Calculated properties

MgHfFe₂Pt₂ [No. 44]; PBE; maximum first-shell bond length around platinum 3.109 Å
ZrTa₄W₃C₈ [No. 160], -0.8% biaxial strain parallel to (0001); PBEsol (remark: doubtful); strain-induced change in total energy 2.261 meV per atom
Pb3Ge13 [P3m1]; PBE; formation energy 0.16 eV per atom
Ta₂AgCu₃ [No. 156]; r2SCAN; formation energy 0.27 eV per atom
magnesium dichloride, 2D sheet; WC; ionization potential 8.08 eV
Mg₂ZnO₃ [No. 164], -3.6% strain applied along the [0001] axis; GW (G₀W₀@PBE); calculated bandgap energy 4.96 eV
half-Heusler yttrium platinum bismuthide, -4.5% biaxial strain parallel to (111); PBEsol; cell length a 6.551 Å; density 11.71 g/cc; ⟨d_NN⟩ 2.796 Å; shortest Y–X distance (X in the first shell) 2.800 Å; maximum first-shell bond length around yttrium 2.947 Å; out-of-plane strain ε_⊥ for the (111) orientation 4.327 %; vs measured: unstrained YPtBi (half-Heusler, F-43m): a = 6.65 Å (powder X-ray diffraction)
ytterbium [No. 225]; r2SCAN; G_H 5.51 GPa; isotropic Young's modulus in the Voigt–Reuss–Hill (VRH) scheme 14.74 GPa; C11 17.75 GPa; C12 13.87 GPa; C44 10.71 GPa; vs measured: shear modulus 9.9 GPa (fcc), Young's modulus 23.9 GPa (fcc, 298 K), C11 18.6 GPa (single crystal), C12 10.4 GPa (single crystal), C44 17.7 GPa (single crystal)
Sc₂SeTe₂, 2D sheet; HSEsol (remark: doubtful); CBM depth below vacuum 4.51 eV
Co₁₀NiIr [No. 156]; PET-OMat-S (machine-learned potential); formation energy 0.03 eV per atom
GaP [R-3m]; r2SCAN+D4; mean atomic volume 20.1 Å3/atom; vs measured: GaP (F-43m): volume 20.24 Å³/atom (diffraction)
GeSi₁₁ [No. 5]; r2SCAN+rVV10; mean atomic volume 20.2 Å3/atom
W₂MoO₉ [No. 65], +3.6% biaxial strain parallel to (001); PBE0@PBE; calculated minimum direct band gap 2.858 eV
MoWN₂ [No. 156]; PW91; electronic density of states near the Fermi level (within about 0.4 eV) 0.460 states/eV per atom
MnNiP [P-62m], -0.8% biaxial strain in the (0001) plane; PET-OMat-S (machine-learned potential); mean atomic volume 11.3 Å3/atom
SnZnSe2 [P3m1]; PET-OMat-S (machine-learned potential) (remark: without LO-TO splitting); highest optical phonon frequency at Γ 213 1/cm
Cd₂HfZrO₆ [No. 123], external pressure of 10 GPa; PBE; mean atomic volume 13.2 Å3/atom
SnSeTe [No. 186], external pressure of 1.5 GPa; LAK; electronic density of states near the Fermi level (within about 0.2 eV) 0.500 states/eV per atom
CoAuSn₈ [No. 21]; PBEsol; mean atomic volume 23.1 Å3/atom
germanium, 2D sheet; PBEsol (remark: doubtful); vacuum work function 4.78 eV
GeSi₂C₂Sn [No. 8]; PBEsol; mean atomic volume 15.1 Å3/atom
Co2ZrSi2 [I4/mmm], -2.25% uniaxial strain along [110]; PBEsol; electronic density of states near the Fermi level (within about 0.2 eV) 0.477 states/eV per atom; strain-induced change in total energy 7.143 meV per atom; σ_uniaxial (tensile > 0) -8.069 GPa
Si₃H [No. 164], -1% biaxial strain parallel to (0001); LDA (VWN); calculated minimum direct band gap 1.397 eV
sodium aurate [No. 164]; PBEsol; density 7.757 g/cc; ⟨d_NN⟩ 2.297 Å; cell length a 3.361 Å; length of lattice vector c 5.512 Å; mean Na-site bond distance (CN = 8) 2.638 Å